DFT results

When CoMo3 in Immm, orthorhombic is calculated with EAM (force field) (remark: not the ground state), the min. optical phonon freq. at Γ (imag. as negative) is 134.5 cm^-1.
In experiments on NbSi2 (P6422), a = 4.785, c = 6.576 Å (CrSi2 type (C40), X-ray diffraction) and the density is 5.7 g/cm³ (X-ray). When C40 NbSi2 in P6_422, hexagonal is calculated with DFT-PBEsol, the a is 4.771 Å, the unit-cell edge length c is 6.572 Å, the theoretical density is 5.731 g/cm3, the average nearest-neighbor distance ⟨dNN⟩ is 2.573 Å and the minimum distance from Nb to any other atom is 2.604 Å.
When ZnSiPAs in R3m, rhombohedral is calculated with PET-OMat-S (machine-learned potential), the average volume per atom is 21.0 A^3/atom.
When Fe2Pt3 in R-3m, rhombohedral is calculated with DFT (LDA) (remark: doubtful), the DOS near EF (about ±0.2 eV) is 1.226 states/eV per atom.
When a sheet of InSbSe2Te is calculated with DFT-HSE06, the calculated energy band gap is 1.04 eV.
We ran PET-OMAD-S (machine-learned potential) on Ge11C in Cm, monoclinic and found that its Debye temperature (elastic) is 337.0 K.
Experimentally, unstrained ZrO2 (tetragonal, P42/nmc) has a highest zone-centre phonon of 648 cm⁻¹ (powder, Raman spectroscopy). We ran PET-OMAD-S (machine-learned potential) on t-ZrO2 (+1.2% (001) biaxial strain) (remark: without LO-TO splitting) and found that its highest Γ-point phonon frequency is 624 cm^-1.
We ran vdW-DF-C09 on Ta3NbCr2N6 in Pm, monoclinic (ferromagnetic (001) planes stacked antiferromagnetically) and found that its net magnetic moment μ is 0.01 μB/atom.
When Nb8N5 in Cmmm, orthorhombic is calculated with PET-OMat-S (machine-learned potential), the E_form is -0.88 eV per atom.
We ran rigid-ion Morse (force field) on MgZnO2 in Cm (+1% biaxial strain in the (010) plane) and found that its average volume per atom is 11.9 A^3/atom.
When Al3PAs2 in Imm2, orthorhombic is calculated with DFT (LDA) (remark: doubtful), the electron effective mass is 0.31 m_e.
Experimentally, SiC (P63mc) has a formation enthalpy of -65.2 kJ/mol (6H, 298 K). When 6H-SiC in P6_3mc, hexagonal (input structure: variant 2 in space group P63mc) is calculated with PET-OMat-S (machine-learned potential), the E_form is -0.26 eV per atom.
As measured, unstrained AlP (F-43m) has a band gap of 2.5 eV (300 K). We ran HSE06@PBE on zinc-blende AlP in F-43m, cubic (under uniaxial strain of +3% in the [001] direction) and found that its calculated energy band gap is 2.18 eV.
Experimentally, Ge3N4 (Fd-3m) has a density of 6.57 g/cm³ (γ, spinel) and a = 8.213 Å (powder, X-ray diffraction). When gamma-Ge3N4 in Fd-3m is calculated with DFT-PBE, the theoretical density is 6.332 g/cm3, the average nearest-neighbor distance ⟨dNN⟩ is 1.945 Å, the a is 8.314 Å and the minimum distance from Ge to any other atom is 1.918 Å.
We ran SevenNet-0 (machine-learned potential) on NbW in Cmmm, orthorhombic and found that its E_form is -0.13 eV per atom.
We ran PW91 on cubic BaTiO3 in Pm-3m, cubic (+2.4% (001) biaxial strain) (remark: doubtful) and found that its direction-averaged hole mass mh (harmonic mean) is 1.216 m_e.
When a 2D slab of WSe2 is calculated with DFT-PBE (remark: without LO-TO splitting), the highest Γ-point phonon frequency is 300 cm^-1.
We ran GW (G0W0@PBE) on LiCuIBr in P3m1, trigonal and found that its calculated energy band gap is 2.83 eV.
We ran r²SCAN+rVV10 on D022 VAl3 in I4/mmm (+2.4% biaxial strain in the (001) plane) and found that its average volume per atom is 14.9 A^3/atom.
We ran DFT-r2SCAN on In4AlPAs4 in Cm, monoclinic (-1% (010) biaxial strain) and found that its maximum distance from As to its first-shell neighbors is 2.632 Å and its out-of-plane strain normal to (010) is 0.676 %.
When InLiO in P4_222, tetragonal is calculated with DFT (LDA), the DOS near EF (about ±0.4 eV) is 0.306 states/eV per atom.
When ThAu in Cmcm, orthorhombic is calculated with LAK, the average volume per atom is 27.5 A^3/atom.
We ran RPBE+D3 on ordered Sn0.5Ge0.5C7 in P-4m2, tetragonal (-0.5% (001) biaxial strain) and found that its average volume per atom is 7.6 A^3/atom.
As measured, In0.5Ga0.5N (alloy, wurtzite, P63mc) has a band gap of 1.75 eV (film, 295 K, optical absorption). We ran PBEsol+D3 on ordered In0.5Ga0.5N in P3m1, trigonal (+1.5% (0001) biaxial strain) and found that its calculated energy band gap is 0.33 eV.
When Sn3GeSi2N8 in Pm, monoclinic (+3% (001) biaxial strain) is calculated with DFT-PBEsol, the average volume per atom is 13.9 A^3/atom.
We ran DFT-PBEsol on ZnGeSi2N4 in I-4, tetragonal and found that its a is 4.689 Å, its unit-cell edge length c is 8.134 Å, its theoretical density is 4.647 g/cm3, its average nearest-neighbor distance ⟨dNN⟩ is 1.857 Å, its shortest Ge–X distance (X in the first shell) is 2.253 Å and its maximum distance from Ge to its first-shell neighbors is 2.253 Å.
We ran DFT-PBE on Pb2ZrSnO6 in P4/mmm, tetragonal and found that its E_form is -1.88 eV per atom.
We ran SCAN on Ti4PdPt3Sn4 in P-43m, cubic and found that its direction-averaged hole mass mh (harmonic mean) is 0.723 m_e.
In the lab, unstrained GaP (phase not stated) shows a band gap of 2.25 eV (298 K, from conductivity slope or optical absorption edge, not stated which). We ran DFT-HSE06 on GaP in R-3m (+1% biaxial strain in the (11-20) plane) and found that its calculated energy band gap is 1.35 eV.
We ran DFT (LDA) on FeCoNi in Imm2, orthorhombic (remark: doubtful) and found that its DOS near EF (about ±0.2 eV) is 1.685 states/eV per atom and its spin polarisation near the Fermi level is -10.28 %.
When SrCaRu2O6 in P4/mmm, tetragonal (pressure: 12 GPa) is calculated with DFT-PBEsol (remark: doubtful), the DOS near EF (about ±0.2 eV) is 0.495 states/eV per atom and the maximum atom-resolved spin moment is 0.814 Bohr magnetons.
We ran revPBE on MgCoTe2 in P-4m2, tetragonal (remark: not the ground state; doubtful) and found that its Debye temperature (elastic) is 184.5 K.